First-principles data

| Formula | Space group | Case | Method | Remark | Result | observed |
|---|---|---|---|---|---|---|
| Ca2CdZn2O5 | R3m | - | DFT-PBE | - | volume 15.5 Å^3/atom | - |
| Zn$_2$GeSiN$_4$ | P2$_1$ | -0.5% biaxial strain parallel to (001) | HSE06@PBE | - | computed minimum direct energy gap 4.423 eV | - |
| CdZnSiGeO6 | R3 | - | MACE-MPA-0 (machine-learned potential) | - | lowest optical phonon frequency at Γ (imaginary shown as negative) 86.58 1/cm | - |
| lanarkite-type Pb$_2$MoO$_5$ | - | - | DFT-r2SCAN | - | computed energy band gap 3.07 eV | band gap 4.25 eV (single crystal, optical absorption edge) |
| In$_4$GaAlP$_6$ | Cm | [100] axis strained uniaxially by -1.5% | DFT-PBE | - | volume 24.5 Å^3/atom | - |
| K$_2$AgVSe$_4$ | Fddd | - | PET-OMat-S+D3(BJ) (machine-learned potential) | - | volume 27.4 Å^3/atom | volume 28.67 Å³/atom (diffraction) |
| SrBiSe$_2$F | - | ultrathin sheet | DFT (LDA) | - | hole effective mass (harmonic mean over directions) 0.094 m₀ | - |
| hcp Cu | - | +1% biaxial strain parallel to (11-20) | DFT-PBEsol | - | a 2.520 angstrom; c-axis lattice parameter 4.178 angstrom; D$_{calc}$ 9.267 g/cm³; mean nearest-neighbour distance 2.486 angstrom; min. Cu–1NN distance 2.486 angstrom; longest Cu bond length in the first coordination shell 2.545 angstrom | unstrained Cu (Fm-3m): density 8.96 g/cm³ (at STP) |
| Sc2Ge2Te5 | P-3m1 | +1% biaxial strain in the (11-20) plane, other dimensions held | DFT (LDA) | doubtful | CBM effective mass 0.45 m₀ | - |
| NbPt$_2$S$_2$Te$_4$ | P3m1 | - | PBE+D3(BJ) | - | volume 22.5 Å^3/atom | - |
| MnB$_2$ | P6/mmm | - | DFT-r2SCAN | not the ground state; doubtful; without LO-TO splitting | ω$_{max}$(Γ) 625 1/cm | - |
| Ge3SiO8 | R-3 | +2.4% biaxial strain in the (0001) plane, other dimensions held | DFT-PBEsol | - | hole effective mass (harmonic mean over directions) 0.532 m₀; strain energy 19.11 meV atom⁻¹; avg. in-plane stress (+ = tension) 14.62 GPa | - |
| MnVO$_3$ | R-3 | 1.5 GPa | DFT-PBE | - | relative volume variation -1.009 % | - |
| rocksalt BaO | - | - | MACE-MPA-0+D3(BJ) (machine-learned potential) | - | Voigt–Reuss–Hill shear modulus 36.16 GPa; Hill-averaged Young's modulus 92.26 GPa; C$_{11}$ 127.4 GPa; C$_{12}$ 39.20 GPa; C$_{44}$ 31.65 GPa; Poisson's ratio ν$_H$ in the Hill approximation 0.276 | shear modulus 36 GPa (cubic, single crystal, 298 K, Hill average from single-crystal moduli), C11 121 GPa (rocksalt), C12 50 GPa (experimental value quoted from Madelung's handbook), C44 35.5 GPa (single crystal, 293 K, ultrasonic), Poisson's ratio 0.297 (rock salt, 298 K, adiabatic, Hill average of single-crystal constants, ultrasonic pulse) |
| Mg$_4$SSe$_2$Te | Pm | - | PET-OMat-S (machine-learned potential) | - | Voigt–Reuss–Hill shear modulus 15.44 GPa; Hill-averaged Young's modulus 41.41 GPa; Poisson's ratio ν$_H$ in the Hill approximation 0.341; longitudinal sound velocity v$_l$ (polycrystalline) 4.527 km s⁻¹; transverse wave speed c$_T$ in a polycrystalline solid 2.224 km s⁻¹; θ$_D$ from the mean sound velocity 246.1 K | - |
| As$_2$S$_3$ | - | ultrathin sheet, uniaxial ΔL/L$_0$ = +2% along the in-plane direction orthogonal to a shortest lattice vector | r²SCAN+D3(BJ) | - | ionization potential 5.88 eV | - |